Computed values

Calculations on rock-salt GaN [Fm-3m, No. 225] (+2% uniaxial strain along [001], other dimensions held) with sX-LDA yield a theoretical E_gap of 1.40 eV. When unstrained GaN (hexagonal, P63mc) is measured, the band gap is 3.4 eV.

Calculations on NbZrSnSe6 [R3] with BEEF-vdW yield a DOS near E_F (about ±0.2 eV) of 0.297 states/eV per atom.

With r2SCAN, we obtain for SrSnP2O8 [P-3, No. 147] a V/N of 12.8 Å^3/atom. In experiments on SrSnP2O8 (C2/c), the volume is 13.23 Å³/atom (293 K, diffraction).

Calculations on SnSe2 [Pa-3, No. 205] with r2SCAN yield a theoretical density of 5.161 g/cm^3, a nearest-neighbor distance averaged over all atoms of 2.595 Å, a unit-cell parameter a of 7.088 Å and a mean distance between the tin site and the 6 closest atoms of 3.017 Å. When SnSe2 (trigonal, P-3m1) is measured, the density is 6.01 g/cm³.

With PBEsol, we obtain for Na4Ag2Br3Cl3 [Amm2, No. 38] a low-frequency dielectric constant of 10.7.

Calculations on Zn2Cd4Te5Se [Cm, No. 8] with PET-MAD-S 1.6 (machine-learned potential) yield a bulk modulus B_0 of 42 GPa.

With PBEsol, we obtain for Cs2SrMnI4Br2 [I4/mmm] a formation energy from the elements of -1.51 eV/atom.

Calculations on Cu2In4BiSbTe4 [C222, No. 21] with PBEsol (remark: without LO-TO splitting) yield an ω_max(Γ) of 176 1/cm.

With r²SCAN+rVV10, we obtain for HfIrPtNi [Pmmm, No. 47] (on the lattice of TiIrPtNi) a DOS near E_F (about ±0.2 eV) of 0.430 states/eV per atom, a mean Fermi velocity ⟨v_F⟩ of 4.158 10⁵ m/s, an electron spin polarization in an energy window around E_F of -40.34 % and a maximum local spin moment of 0.451 Bohr magnetons.

With r2SCAN, we obtain for baddeleyite-type NbNO [P21/c, No. 14] (+0.5% biaxial strain in the (010) plane) a V/N of 10.8 Å^3/atom. When unstrained NbNO (P21/c) is measured, the volume is 10.65 Å³/atom (diffraction).

Calculations on cubic perovskite BaNbO3 [Pm-3m, No. 221] (at 5 GPa) with PET-OMAD-S (machine-learned potential) yield a V/N of 13.2 Å^3/atom. Measurements on BaNbO3 (Pm-3m) at ambient pressure find a volume of 13.18 Å³/atom (diffraction).

Calculations on GaAl3N4 [P-4m2] (-1% biaxial strain in the (100) plane) with HSE06 yield a theoretical E_gap of 4.45 eV. As measured, Al0.75Ga0.25N (alloy, wurtzite, P63mc) has a band gap of 5.25 eV (film, 300 K, deep-UV photoluminescence).

Calculations on CaSb2HfO6 [R3, No. 146] with TM yield a V/N of 15.8 Å^3/atom.

Calculations on NaKHgTe [F-43m, No. 216] with DSH yield a theoretical E_gap of 1.99 eV.

With PBEsol, we obtain for CsIF [I4/mmm] a bulk modulus B_0 of 19 GPa.

With PBEsol, we obtain for CdHg6Se5Te2 [R3m, No. 160] (remark: without LO-TO splitting) an ω_max(Γ) of 186 1/cm.

Calculations on Zn3C [R-3m, No. 166] with PBEsol yield a min. optical phonon freq. at Γ (imag. as negative) of 67.16 1/cm.

With optB88-vdW, we obtain for MoGeSi [P4/mmm, No. 123] a DOS near E_F (about ±0.2 eV) of 0.138 states/eV per atom.

Calculations on ScNi [R-3m, No. 166] with PET-OMAD-S (machine-learned potential) yield a bulk modulus B_0 of 111 GPa.

Calculations on GeSi3 [Cm, No. 8] with PBEsol yield a V/N of 20.6 Å^3/atom.

Calculations on CoPt3Si8 [Pm-3m, No. 221] with PBEsol yield a DOS near E_F (about ±0.4 eV) of 0.193 states/eV per atom, a max. Γ phonon freq. (computed cell) of 429.0 1/cm and a mixing enthalpy with respect to Fm-3m CoSi2 and Fm-3m PtSi2 of -11.16 meV/atom.

Calculations on wurtzite GaP [P63mc] (-1.5% biaxial strain in the (10-10) plane) with PBEsol yield a strain energy E_s of 5.379 meV/atom and an average in-plane normal stress (+ tensile, − compressive) of -2.911 GPa.

With vdW-DF-C09, we obtain for ScZr3Al2 [P-4m2, No. 115] a DOS near E_F (about ±0.2 eV) of 0.843 states/eV per atom.

With LDA, we obtain for Sr2AuCu [R3m, No. 160] (remark: doubtful: it includes the strain energy of another functional's geometry) a formation energy from the elements of -0.37 eV/atom.